compound, space group, system, method, remark, result, measured
MgGaAlS₃Se, #1, -, DFT (r2SCAN), -, hole mass (harmonic mean over directions) 1.328 m_e, -
MgScGa, P31m, "Cd substituting for Ga (next to 6 Mg and 3 Sc), 1 in 9", DFT-PBEsol, -, substitution energy 0.7 eV, -
chalcopyrite CuGaTe2, I-42d, "Bi substituting for Cu, 1 in 8", PET-MAD-S 1.6 (machine-learned potential), -, substitution energy 2.2 eV, -
K₂CdP₂O₇, #15, -, DFT (r2SCAN), -, formation energy -2.4 eV per atom, -
Ti-Ta compound TiTa₂, #139, "(110) surface plane, 13.9 Å thick film", DFT (r2SCAN), -, mean distance to the nearest neighbour 2.748 Å; distance between the film's outermost nuclei 11.54 Å; shortest distance between two atoms 2.705 Å, -
palladium zinc silicide Pd₅Zn₂Si, #55, -, PET-OMAD-S (machine-learned potential), -, lowest optical phonon at the zone centre (negative if imaginary) 57.55 cm⁻¹, -
palladium platinum boride PdPt₅B₄, #5, -, DFT (r2SCAN), -, mean distance from Pt to its 4 nearest neighbours 2.196 Å; mean distance from Pd to its 4 nearest neighbours 2.257 Å, -
BaSrSe₂O₆, #148, "neutral Oᵢ, supercell size: 30 atoms, reference: pure elements", SevenNet-l3i5 (machine-learned potential), -, formation energy -0.7 eV, -
manganese aluminum silicide MnAlSi, #62, "(010) surface plane, 7.6 Å thick film", DFT (LDA), -, largest spin moment on one atom 3.350 μB, -
titanium iridium cobalt silicide TiIrCoSi, #216, "(110) surface plane, 6.3 Å thick film", hybrid DFT (HSE06), not the ground state, largest spin moment on one atom 1.729 μB, -
Zr3TiN4, Cmmm, -, DFT-PBEsol, -, density of states within about 0.4 eV of the Fermi level 0.361 states/eV per atom, -
In6N2P3Sb, Pm, "Si substituting for P (site 2 of 3), 1 in 6", HISS, -, density of states within about 0.4 eV of the Fermi level 0.113 states/eV per atom, -
V-Cr compound V₂Cr₃, #139, "neutral Vac_Cr (14-fold site), 25-atom supercell", DFT (r2SCAN), -, density of states within about 0.4 eV of the Fermi level 0.874 states/eV per atom, -
CdSnAsSb (010) surface, #9, 4.5 Å thick film, HLE16, -, electron affinity 4.9 eV, -
ScSe2, P-1, "sheet, 3 layers", r2SCAN+D3(BJ), -, electron affinity 4.8 eV, -
Ca₂GeO₄, #70, "Sb_Ge, 1/6 substitution", HISS, -, computed widest gap near the Fermi level 4.090 eV; computed gap between filled and empty levels 1.409 eV; net spin moment of the cell 1 μB; largest spin moment on one atom 0.141 μB, -
beta-Li₃TaO₄, -, -, B1WC, -, computed widest gap near the Fermi level 6.107 eV; computed gap between filled and empty levels 6.107 eV, smallest direct gap = 4.85 eV (diffuse reflectance)
LiCl2, P-1, "neutral Cl vacancy (1-fold site), 24-atom cell", DFT (r2SCAN), -, net spin moment of the cell 1 μB; largest spin moment on one atom 0.302 μB, -
gallium germanide Ga₅Ge, #65, -, HISS, -, computed band gap 0.0 eV, -
Pd-Ni-Cu compound PdNi₄Cu₄, #139, -, DFT-PBEsol, without LO-TO splitting, highest zone-center phonon 274 cm⁻¹, -
Rh-Co-Zn-Al compound RhCoZnAl, #216, "(110) surface plane, 8.2 Å thick film", DFT (r2SCAN), -, mean distance to the nearest neighbour 2.508 Å; distance between the film's outermost nuclei 6.646 Å; shortest distance between two atoms 2.491 Å, -
indium gallium telluride InGaTe₂, #164, "nanosheet, thickness 1 layer", HISS, -, computed smallest direct gap 2.444 eV, -
Nb-Mn-Al compound Nb₂Mn₃Al, #194, -, hybrid DFT (HSE06), -, density of states within about 0.4 eV of the Fermi level 0.575 states/eV per atom; spin polarisation near the Fermi level 5.96 %; largest spin moment on one atom 3.905 μB, -
Ti-Rh-Pd-Ga compound Ti₂RhPdGa₂, #187, "neutral Rh_Ga (next to 3 Pd, 2 Rh and 6 Ti), supercell size: 36 atoms, reference: pure elements", PET-OMat-S (machine-learned potential), -, formation energy 0.6 eV, -
Co₃BSn, #221, "neutral V_Sn, supercell size: 35 atoms, reference: pure elements", WC, doubtful: it includes the strain energy of another functional's geometry, formation energy 3.5 eV, -
potassium gold selenide K₃AuSe₂, #167, "neutral Se_Au, supercell size: 24 atoms, reference: pure elements", DFT-PBEsol, -, formation energy 0.8 eV, -
titanium zirconium molybdenum carbide Ti₂ZrMoC₄, #160, "(112̄0) surface plane, 6.2 Å thick film", DFT (r2SCAN), -, density of states within about 0.2 eV of the Fermi level 0.378 states/eV per atom, -
Y4Zn3Sn, R-3m, "Zr substituting for Y (next to 1 Sn, 6 Y and 7 Zn), 1 in 16", PET-OMat-S (machine-learned potential), -, substitution energy 0.5 eV, -
calcium lanthanum palladium arsenide CaLaPd₅As₂, #123, -, r2SCAN+SOC, -, density of states within about 0.4 eV of the Fermi level 0.303 states/eV per atom, -
aluminum vanadium oxide AlVO₄, #63, "(110) surface plane, 9.1 Å thick film", hybrid DFT (HSE06), -, electron affinity 6.0 eV, -
CaAg4Zn2, I4/mmm, -, PET-OMat-S (machine-learned potential), -, elastic constant C44 9.83 GPa; Poisson's ratio (Hill average) 0.425, -
Sc-Pt-Ga compound Sc₃PtGa₅, #189, "(101̄0) surface plane, 11.4 Å thick film", DFT-PBEsol, -, surface energy 1.6 J/m², -